Simulation summary

PBEsol predicts that LiCuS in P42/mmc has a density of 4.072 g/cm³ and a mean distance to the nearest neighbour of 2.387 Å. r2SCAN gives BaMg₂Bi₂ in P3̄m1 a density of 5.869 g/cm³, a mean distance to the nearest neighbour of 3.078 Å, a lattice constant a of 4.875 Å, a lattice constant c of 8.300 Å and a mean distance from the Ba site to its 6 nearest neighbours of 3.576 Å. When BaMg2Bi2 (P-3m1) is measured, the density is 5.95 g/cm³ (Al2CaSi2 type, X-ray density) and a = 4.86, c = 8.22 Å (diffraction). PBE gives ordered Zr₀.₂₅Hf₀.₇₅O₂ in I4̄2d a density of 7.260 g/cm³, a mean distance to the nearest neighbour of 2.076 Å, a lattice constant a of 5.692 Å and a lattice constant c of 21.31 Å. PBEsol predicts that TaCo in P6̄m2 has a density of 14.09 g/cm³, a mean distance to the nearest neighbour of 2.629 Å, a lattice constant a of 2.808 Å, a lattice constant c of 4.139 Å and a mean distance from the Ta site to its 6 nearest neighbours of 2.629 Å.